First-principles data

crystal; symmetry; system; theory; remark; result; expt.
tetragonal GaSc₂Zr; P4/mmm; -; DFT (PBEsol); -; "lowest optical phonon at the zone centre (negative if imaginary) 126.1 cm⁻¹; resistivity from phonons at 300 K (in the basal plane) 38.04 μΩ cm; resistivity from phonons at 300 K (along c) 73.15 μΩ cm; electron-phonon coupling constant λ 0.550; electrons' mean free path at 300 K 2.879 nm"; -
rhombohedral AlB₂Ga₂Sb₅; R3m; -; DFT (PBEsol); -; formation energy 0.23 eV/atom; -
hexagonal As₂BaTi; P6₃/mmc; +2.4% (0001) biaxial strain; vdW-DF3-opt2; -; calculated band gap 0.00 eV; -
monoclinic ordered CdS₀.₈Se₀.₂; Cm; +3% [010] uniaxial strain; HSE06 hybrid DFT; -; "calculated smallest direct gap 1.867 eV; energy relative to the unstrained cell 3.681 meV/atom; uniaxial stress, positive in tension 1.508 GPa"; -
triclinic Bi₃Br₄S₄Sb; P1; -; r²SCAN+D3(BJ); without LO-TO splitting; highest zone-center phonon 322 cm-1; -
tetragonal B₂CoLaNi; I4̄m2; -; r²SCAN+rVV10; -; "density of states within about 0.2 eV of the Fermi level 0.396 states/eV per atom; Drude plasma energy (mean over directions) 3.982 eV; Drude plasma energy (in the basal plane) 3.448 eV; Drude plasma energy (along c) 4.878 eV; resistivity times mean free path, ρλ (mean over directions) 14.91 10⁻¹⁶ Ω m²; resistivity times mean free path, ρλ (in the basal plane) 18.99 10⁻¹⁶ Ω m²"; -
tetragonal Cl₄Hf; I4̄2m; -; HSE06+BSE; -; "binding energy of the lowest direct exciton 2.722 eV; energy of the lowest bright exciton 4.020 eV; refractive index at 589 nm with excitons 1.764"; -
monoclinic ordered CdS₀.₂₅Se₀.₇₅; Pm; -1.6% (001) biaxial strain; HSE06 hybrid DFT; -; lowest optical phonon at the zone centre (negative if imaginary) 35.07 cm⁻¹; -
tetragonal CaPb₂SnTe₄; P4/mmm; -; r²SCAN+rVV10; -; electron effective mass 0.17 m_e; -
B2NP; Pmn21; -; PET-OMat-S (machine-learned potential); -; bulk modulus 224 GPa; -
β-SiZr; -; +3% (010) biaxial strain, out-of-plane dimension fixed; WC; -; density of states within about 0.2 eV of the Fermi level 0.336 states/eV per atom; -
rhombohedral Ga₂S₃; R3̄c; -; PET-OMAD-S (machine-learned potential); -; volume 18.0 Å³/atom; Ga2S3 (Cc): volume 21.34 Å³/atom (294 K, diffraction)